PBE predicts that the (110) face of cubic SeZn (8.0 Å thin film) has an ionization energy of 5.58 eV. As measured, the (110) surface of SeZn (F-43m) has an ionisation energy of 6.82 eV ((110) face).

PBEsol predicts that the (001) face of rutile O$_{2}$Sn (4.8 Å thin film) has an ionization energy of 6.25 eV. In experiments on O2Sn (P42/mnm), the ionisation energy is 8.6 eV.

HSE06@PBE predicts that the (110) face of HfO$_{4}$Zr (space group I4$_{1}$/a) (5.4 Å thin film) has an ionization energy of 6.44 eV.

PBE+D3(BJ) predicts that a sheet of HfZrN2Cl2 (space group R3m) (1 layer) has an ionization energy of 6.67 eV.

LDA predicts that the (001) face of GeMgO$_{2}$ (space group Pnma) (15.1 Å thin film) has an ionization energy of 5.52 eV.

PBEsol gives a thin (001)-oriented layer of O$_{5}$Sc$_{2}$Sn (~10 Å thick, indexed on the ordered crystal's axes) an ionization energy of 5.41 eV.

PBE gives the (010) face of ClCu$_{2}$I (space group Pmc2$_{1}$) (21.0 Å thin film) an ionization energy of 4.77 eV.

r2SCAN gives the (010) face of Cd$_{3}$SSe$_{2}$ (space group Imm2) (6.4 Å thin film) an ionization energy of 5.98 eV.